Computed values

compound	space group	method	volume [Å³/atom]	expt.
Ag2HgSiS3Te	Cm	HSE06	24.6	-
TiLiRb2Cl6	P-3m1	HSE12s	26.8	-
L12 Ag3Au	Pm-3m	PBEsol	16.7	-
Y2CsBr7	Cmmm	r²SCAN	36.4	-
barium magnesium fluoride (BaMgF4)	Cmcm	r²SCAN	14.2	BaMgF4 (Cmc21): volume = 14.43 Å³/atom (10 K, diffraction)
Pd12Mo	Im-3	r²SCAN	15.5	-
Fr3HF2	P-3m1	r²SCAN	30.7	-
chalcopyrite magnesium silicon phosphide	I-42d	PBEsol	20.7	volume = 20.65 Å³/atom (diffraction)
Rh6IrFe2	C2/m	r²SCAN	13.5	-
HfCa6Se8	Fm-3m	PBEsol	26.4	-
SnAuRuEr	I-4m2	PET-OMat-S (machine-learned potential)	19.5	-
Be3HgMg2Te6	Cm	HSE06	28.0	-
AlZn2Y2	P4/mbm	r²SCAN	21.6	-
Mg3Se2Te	Cc	PBEsol	28.4	-
SnZnYb	P63mc	PBEsol	21.9	volume = 23.32 Å³/atom (diffraction)
Zr8Si	I4/mmm	PBEsol	20.9	-
ordered Sc0.1Ga0.1In0.6Al0.2N	C2	PET-OMAD-S (machine-learned potential)	13.8	-
CoIrZr2	Cmcm	BEEF-vdW	17.7	-
RaNaAgSiS4	C2	MS-B86bl	25.2	-
iron (Fe)	R-3m	r²SCAN	9.9	Fe (Im-3m): volume = 11.78 Å³/atom (298 K, diffraction)
Zn3Cu2Ni	P4/mmm	PET-OMat-S (machine-learned potential)	12.6	-
Ni6Co5Fe	Immm	PBEsol	10.5	-
Mo2TaB2	P4/mbm	r²SCAN	11.8	-
Zr4Ru3Rh	Amm2	PBEsol	17.3	-
In3MgSr8Ba4	I4mm	r²SCAN	47.8	-
Ru3V2Ge2	R3m	PBEsol	14.3	-
ordered In2SSe1.5Te0.5	Pm	r2SCAN+D3(BJ)	26.6	-
ordered Hf0.75Ti0.25Br2.5I0.5	Cm	r2SCAN+D3(BJ)	32.0	-
Hg3TeSe2	Cmc21	PET-OMAD-S (machine-learned potential)	30.7	-
RhCoYB2C	I-4m2	SevenNet-0 (machine-learned potential)	11.7	-
A15 Nb3Ga	Pm-3n	MS0	17.0	volume = 17.21 Å³/atom (diffraction)
Co2DyGe2	I4/mmm	PET-OMat-S (machine-learned potential)	15.8	-